DFT results

1. rhombohedral Cd<sub>4</sub>SSe<sub>3</sub> in No. 160, -2% (0001) biaxial strain: DFT (PBEsol) (remark: without LO-TO splitting) ω<sub>max</sub>(Γ) 279 cm-1
2. rhombohedral Zn<sub>4</sub>MgSe<sub>3</sub>Te<sub>2</sub> in No. 160: DFT (PBEsol) (remark: without LO-TO splitting) ω<sub>max</sub>(Γ) 310 cm-1
3. β-GaSe in P63/mmc: r²SCAN+D3(BJ) (remark: without LO-TO splitting) ω<sub>max</sub>(Γ) 310 cm-1 [measured: highest zone-centre phonon 306.4 cm⁻¹ (hexagonal layered (beta), single crystal, Raman scattering)]
4. orthorhombic AgLaBaS<sub>3</sub> in No. 63, uniaxially strained by +3% along [001], zero transverse strain: MACE-MPA-0 (machine-learned potential) (remark: without LO-TO splitting) ω<sub>max</sub>(Γ) 250 cm-1
5. tetragonal Be<sub>5</sub>Se<sub>2</sub>Te<sub>3</sub> in No. 119, at p = 6 GPa: r2SCAN meta-GGA (remark: without LO-TO splitting) ω<sub>max</sub>(Γ) 607 cm-1
6. cubic WYBaKO<sub>6</sub> in No. 216: PET-OMAD-S (machine-learned potential) (remark: without LO-TO splitting) ω<sub>max</sub>(Γ) 850 cm-1
7. α-As2Te3 in C2/m, -1.5% uniaxial strain along [001]: SevenNet-l3i5+D3(BJ) (machine-learned potential) (remark: without LO-TO splitting) ω<sub>max</sub>(Γ) 185 cm-1 [measured: unstrained As2Te3 (alpha, monoclinic, C2/m): highest zone-centre phonon 200 cm⁻¹ (powder, 300 K, Raman spectroscopy)]
8. rhombohedral In<sub>5</sub>N<sub>4</sub>P in No. 160, at p = 5 GPa: SevenNet-l3i5 (machine-learned potential) (remark: without LO-TO splitting) ω<sub>max</sub>(Γ) 561 cm-1
9. tetragonal Sn<sub>3</sub>NiBa in No. 107, -2% (001) biaxial strain: DFT (PBEsol) (remark: without LO-TO splitting) ω<sub>max</sub>(Γ) 210 cm-1
10. hexagonal SnAlY in No. 187, lattice fixed to that of LaAlSn: HSE06 hybrid DFT (remark: without LO-TO splitting) ω<sub>max</sub>(Γ) 309 cm-1
11. orthorhombic Ga<sub>2</sub>In<sub>2</sub>Cd<sub>4</sub>SrBa in No. 38: HSE06 hybrid DFT (remark: without LO-TO splitting) ω<sub>max</sub>(Γ) 184 cm-1
12. tetragonal GaCu<sub>2</sub>Pd in No. 123: DFT-LDA (remark: doubtful: differences from other cells or methods may come from unequal k-meshes, smearings or other settings; without LO-TO splitting) ω<sub>max</sub>(Γ) 248 cm-1
13. orthorhombic AlScN<sub>2</sub> in No. 65: r2SCAN meta-GGA (remark: without LO-TO splitting) ω<sub>max</sub>(Γ) 696 cm-1
14. cubic Pd<sub>2</sub>TiMg in No. 225, lattice fixed to that of MgHfPd<sub>2</sub>: SevenNet-0 (machine-learned potential) (remark: without LO-TO splitting) ω<sub>max</sub>(Γ) 216 cm-1
15. Au2Ge2BiSb in Pm, +0.5% uniaxial strain along [001]: r2SCAN meta-GGA (remark: without LO-TO splitting) ω<sub>max</sub>(Γ) 149 cm-1
16. orthorhombic MnNbTa in No. 74: MACE-MPA-0 (machine-learned potential) (remark: without LO-TO splitting) ω<sub>max</sub>(Γ) 327 cm-1
17. MnP-type WP in Pnma, -2% biaxial strain in the (010) plane: PET-OMat-S (machine-learned potential) (remark: without LO-TO splitting) ω<sub>max</sub>(Γ) 433 cm-1
18. MgHg2Se2Te in Imm2: r2SCAN meta-GGA (remark: without LO-TO splitting) ω<sub>max</sub>(Γ) 278 cm-1
19. tetragonal Hg<sub>2</sub>Cd<sub>2</sub>MgTe<sub>5</sub> in No. 119: r2SCAN meta-GGA (remark: without LO-TO splitting) ω<sub>max</sub>(Γ) 264 cm-1
20. trigonal CuSrO<sub>6</sub>I in No. 149, under uniaxial strain of +1.5% in the [1-100] direction: SevenNet-0+D3(BJ) (machine-learned potential) (remark: without LO-TO splitting) ω<sub>max</sub>(Γ) 638 cm-1
21. InAl4P3As2 in Imm2, -1.2% biaxial strain in the (001) plane: r2SCAN meta-GGA (remark: without LO-TO splitting) ω<sub>max</sub>(Γ) 452 cm-1
22. TiAg2In in P2/m: DFT (PBEsol) (remark: without LO-TO splitting) ω<sub>max</sub>(Γ) 219 cm-1
23. hexagonal CuPtTa in No. 187: MACE-MPA-0 (machine-learned potential) (remark: without LO-TO splitting) ω<sub>max</sub>(Γ) 235 cm-1
24. Mg2AgInSe4 in I-42m, +1.5% biaxial strain in the (100) plane: r2SCAN meta-GGA (remark: without LO-TO splitting) ω<sub>max</sub>(Γ) 277 cm-1
25. orthorhombic Au<sub>8</sub>TaZr in No. 65: DFT (PBEsol) (remark: without LO-TO splitting) ω<sub>max</sub>(Γ) 219 cm-1
26. Nb5Ag in Cmmm, -1.5% uniaxial strain along [100]: DFT (PBEsol) (remark: without LO-TO splitting) ω<sub>max</sub>(Γ) 233 cm-1
27. TaAlCu4 in F-43m: DFT (PBEsol) (remark: without LO-TO splitting) ω<sub>max</sub>(Γ) 377 cm-1
28. orthorhombic AlCuZn in No. 40: PET-MAD-S 1.6 (machine-learned potential) (remark: doubtful: it relaxed to a cell whose proportions differ from the given one's by over 8%; without LO-TO splitting) ω<sub>max</sub>(Γ) 324 cm-1
29. tetragonal Au<sub>2</sub>NaCl<sub>3</sub> in No. 139: PET-OMat-S (machine-learned potential) (remark: doubtful: it relaxed to a cell whose proportions differ from the given one's by over 8%; without LO-TO splitting) ω<sub>max</sub>(Γ) 328 cm-1
30. cubic AlNiMoTa in No. 216: r2SCAN meta-GGA (remark: without LO-TO splitting) ω<sub>max</sub>(Γ) 302 cm-1
31. trigonal Pb<sub>2</sub>ZnSe<sub>3</sub> in No. 164: SevenNet-l3i5 (machine-learned potential) (remark: without LO-TO splitting) ω<sub>max</sub>(Γ) 152 cm-1
32. PdCuSc2 in Fm-3m: DFT (PBEsol) (remark: without LO-TO splitting) ω<sub>max</sub>(Γ) 243 cm-1